compound  space group  functional  remark  result  lab value
NaLiUO4  No. 62  HSE06  -  calculated band-gap energy 3.95 eV  -
TcIr3PtBe3  No. 99  PBEsol  -  E_f -0.56 eV atom⁻¹  -
α-LaB3O6  -  r2SCAN+rVV10  without LO-TO splitting  maximum zone-center phonon frequency (no LO-TO splitting) 1431 cm^-1  -
NaCu5S3  No. 182  r²SCAN  -  E_f -0.45 eV atom⁻¹  -
Rb2ScReO6  No. 225  r²SCAN  without LO-TO splitting  maximum zone-center phonon frequency (no LO-TO splitting) 851 cm^-1  -
K6PdTe2  No. 71  r2SCAN+rVV10  -  wavenumber of the softest optical phonon 49 cm^-1; highest zone-centre phonon wavenumber with the longitudinal-optical (LO) correction 139 cm^-1  -
PdTeIBr  No. 2  r2SCAN+rVV10  -  lowest optical phonon frequency at Γ 50 cm^-1; highest zone-centre phonon wavenumber with the longitudinal-optical (LO) correction 211 cm^-1; mean infrared-active phonon frequency 59 cm^-1  -
Sb2SiS3F4  C2  an independent-particle absorption spectrum (r2SCAN+rVV10, shifted to HSE06's gap)  -  Δn at 589 nm 0.303; refractive index at 589 nm 2.16; calculated optical absorption edge minus bandgap 0.32 eV  -
HfIrGe  P-62m  PBEsol  -  net magnetization 0.00 μB/atom  -
Sr(ClO4)2  No. 126  r2SCAN+rVV10  -  volume 16.2 Å^3/atom  Sr(ClO4)2 (Pbca): volume = 14.79 Å³/atom (298 K, diffraction)
LiBeB4N5  Cmcm  HSE06  -  calculated band-gap energy 5.20 eV  -
SnMoO4  No. 198  r2SCAN+rVV10  -  E_f -1.92 eV atom⁻¹  -